{"formula": "AgYO2", "sg": "#194", "case": "biaxially strained by +1.2% in the (0001) plane", "xc": "PET-OMAD-S+D3(BJ) (machine-learned potential)", "volume [A^3/atom]": 16.1}
{"formula": "Ru2LaP2", "sg": "#139", "xc": "WC", "volume [A^3/atom]": 17.3}
{"formula": "vanadium(V) oxide", "sg": "#139", "xc": "SevenNet-0 (machine-learned potential)", "volume [A^3/atom]": 16.0, "measured": "V2O5 (Pmmn): volume = 12.65 Å³/atom (diffraction)"}
{"formula": "WHf2SiO8", "sg": "P3m1", "case": "at 4 GPa", "xc": "optB88-vdW", "volume [A^3/atom]": 24.4}
{"formula": "Sn2InAu", "sg": "#164", "xc": "PET-MAD-S 1.6 (machine-learned potential)", "volume [A^3/atom]": 26.4}
{"formula": "Ga2Al2As3Bi", "sg": "#6", "case": "+1% axial strain in the [100] direction", "xc": "PET-MAD-S 1.6+D3(BJ) (machine-learned potential)", "volume [A^3/atom]": 24.8}
{"formula": "ordered Hg0.5Zn0.5Se", "sg": "#156", "case": "pressure: 1 GPa", "xc": "Stillinger-Weber (force field)", "volume [A^3/atom]": 24.9}
{"formula": "Sn2Cu2AuAg3", "sg": "#38", "xc": "PBE", "volume [A^3/atom]": 18.2}
{"formula": "8H-silicon carbide", "case": "biaxially strained by +1% in the (0001) plane", "xc": "GFN1-xTB (tight binding)", "volume [A^3/atom]": 11.5, "measured": "unstrained SiC (8-layer polytype, P63mc): volume = 10.34 Å³/atom (diffraction)"}
{"formula": "ordered Si0.5Sn0.25Ge0.25", "sg": "#157", "xc": "PBEsol", "volume [A^3/atom]": 23.9}
{"formula": "K2PtCl6-type rubidium hafnium chloride", "xc": "r2SCAN", "volume [A^3/atom]": 29.0}
{"formula": "Au3Pd", "sg": "#139", "case": "+0.75% axial strain in the [001] direction", "xc": "PBEsol", "volume [A^3/atom]": 16.3}
{"formula": "Ru3VZr2Si3", "sg": "#38", "xc": "PET-OMat-S (machine-learned potential)", "volume [A^3/atom]": 15.3}
{"formula": "ordered W0.75Mo0.25S1.5Se0.5", "sg": "#156", "case": "+1.5% axial strain in the [11-20] direction", "xc": "optB88-vdW", "volume [A^3/atom]": 19.2}
{"formula": "hcp aluminum", "case": "relaxed from hcp", "xc": "PBEsol", "volume [A^3/atom]": 16.3, "measured": "Al (Fm-3m): volume = 16.60 Å³/atom (diffraction)"}
{"formula": "NiPdCo5", "sg": "#8", "case": "biaxially strained by +2% in the (001) plane", "xc": "PBE", "volume [A^3/atom]": 11.8}